Calculated properties

HSE06+D3 predicts that NaH4WNS4 [I-4] (remark: without LO-TO splitting) has a highest optical phonon frequency at Γ of 3355 1/cm.

MACE-MPA-0 (machine-learned potential) gives tetragonal Sc2HfAu [P4/mmm] (on the lattice of Sc2HfCu) (remark: without LO-TO splitting) a highest optical phonon frequency at Γ of 216 1/cm.

MACE-MPA-0 (machine-learned potential) gives orthorhombic Ir2RhAl3 [Cmmm] (-2% biaxial strain in the (001) plane) (remark: without LO-TO splitting) a highest optical phonon frequency at Γ of 347 1/cm.

r²SCAN+rVV10 gives rhombohedral Mo2TiTe6 [R-3] (on the lattice of Hf2TiTe6) (remark: without LO-TO splitting) a highest optical phonon frequency at Γ of 222 1/cm.

PBEsol predicts that tetragonal Ta3ZrW2 [P4/mmm] (+3% uniaxial strain along [001]) (remark: without LO-TO splitting) has a highest optical phonon frequency at Γ of 183 1/cm.

MACE-MPA-0 (machine-learned potential) predicts that chalcopyrite CuGaTe2 [I-42d] (+0.75% uniaxial strain along [001]) (remark: without LO-TO splitting) has a highest optical phonon frequency at Γ of 192 1/cm.

r²SCAN+rVV10 predicts that hexagonal MgPbSSe [P-6m2] (remark: without LO-TO splitting) has a highest optical phonon frequency at Γ of 354 1/cm.

PBEsol predicts that CdSbP [C2] (+1% uniaxial strain along [100]) (remark: without LO-TO splitting) has a highest optical phonon frequency at Γ of 416 1/cm.

SevenNet-0+D3(BJ) (machine-learned potential) predicts that trigonal TiAs2O6F2 [P-3] (remark: without LO-TO splitting) has a highest optical phonon frequency at Γ of 895 1/cm.

HSE06 predicts that orthorhombic Mo3B4 [Immm] (remark: without LO-TO splitting) has a highest optical phonon frequency at Γ of 793 1/cm.

r²SCAN predicts that monoclinic CdHgSTe [Cm] (+1.2% shear strain between [010] and [001]) (remark: without LO-TO splitting) has a highest optical phonon frequency at Γ of 272 1/cm.

SG4 predicts that hexagonal YMoC2 [P6_3/mmc] (remark: without LO-TO splitting) has a highest optical phonon frequency at Γ of 624 1/cm.

BLYP+D3(BJ) predicts that zinc blende ZnS [F-43m] (+6.75% shear strain between [110] and [001]) (remark: without LO-TO splitting) has a highest optical phonon frequency at Γ of 282 1/cm. When unstrained ZnS (F-43m) is measured, the highest zone-centre phonon is 277 cm⁻¹ (Raman scattering at room temperature).

PBEsol predicts that Cs2CdCl2Br2 [I4/mmm] (remark: without LO-TO splitting) has a highest optical phonon frequency at Γ of 212 1/cm.

N12 predicts that tetragonal AgAlSiS4 [I-4] (+1% biaxial strain in the (001) plane) (remark: without LO-TO splitting) has a highest optical phonon frequency at Γ of 532 1/cm.

PBEsol gives Pd4InGaAl4 [C2/m] (at 3 GPa) (remark: without LO-TO splitting) a highest optical phonon frequency at Γ of 346 1/cm.

PBEsol gives trigonal Y2S2Te [P-3m1] (remark: without LO-TO splitting) a highest optical phonon frequency at Γ of 290 1/cm.

r²SCAN gives orthorhombic CaYC4 [Cmmm] (+2% uniaxial strain along [001]) (remark: without LO-TO splitting) a highest optical phonon frequency at Γ of 1822 1/cm.

PBEsol gives tetragonal Ag5Al [P4/mmm] (+0.75% uniaxial strain along [100]) (remark: without LO-TO splitting) a highest optical phonon frequency at Γ of 250 1/cm.

PET-MAD-S 1.6 (machine-learned potential) predicts that trigonal Hf3Pt2 [P-3m1] (remark: without LO-TO splitting) has a highest optical phonon frequency at Γ of 146 1/cm.

PBEsol predicts that orthorhombic TiNbRu3Ga [Amm2] (remark: without LO-TO splitting) has a highest optical phonon frequency at Γ of 281 1/cm.

PBEsol predicts that cubic Ba2GaVO6 [Fm-3m] (remark: without LO-TO splitting) has a highest optical phonon frequency at Γ of 723 1/cm.

LDA gives galena (PbS) (+1.5% shear strain between [110] and [001]) (remark: without LO-TO splitting) a highest optical phonon frequency at Γ of 81 1/cm. As measured, unstrained PbS (Fm-3m) has a highest zone-centre phonon of 65 cm⁻¹ (at 300 K).

PBEsol+D3(BJ) predicts that Mg7ZnGe4 [P-43m] (remark: without LO-TO splitting) has a highest optical phonon frequency at Γ of 335 1/cm.

EAM (force field) gives cubic ZrNiCuAl [F-43m] (remark: without LO-TO splitting) a highest optical phonon frequency at Γ of 240 1/cm.

r²SCAN predicts that orthorhombic Li4Al3 [Immm] (remark: without LO-TO splitting) has a highest optical phonon frequency at Γ of 392 1/cm.

r²SCAN gives Al2S2Se [Imm2] (remark: without LO-TO splitting) a highest optical phonon frequency at Γ of 447 1/cm.

PBEsol gives tetragonal CuHg2GaS4 [I-4] (remark: without LO-TO splitting) a highest optical phonon frequency at Γ of 336 1/cm.

PET-MAD-S 1.6 (machine-learned potential) predicts that orthorhombic NbPt2 [Immm] (remark: without LO-TO splitting) has a highest optical phonon frequency at Γ of 188 1/cm.

PBEsol predicts that GeSn9 [R3m] (+3% biaxial strain in the (0001) plane) (remark: without LO-TO splitting) has a highest optical phonon frequency at Γ of 197 1/cm.

LDA predicts that tetragonal MoSe2 [P4_2/mnm] (remark: without LO-TO splitting) has a highest optical phonon frequency at Γ of 290 1/cm. In experiments on MoSe2 (bilayer, P63/mmc), the highest zone-centre phonon is 354 cm⁻¹ (few layers, 2 layers, 4 K, near-resonant Raman).

PET-OMat-S (machine-learned potential) gives orthorhombic LaLuCo2Si2 [Imma] (-2.4% uniaxial strain along [100]) (remark: without LO-TO splitting) a highest optical phonon frequency at Γ of 410 1/cm.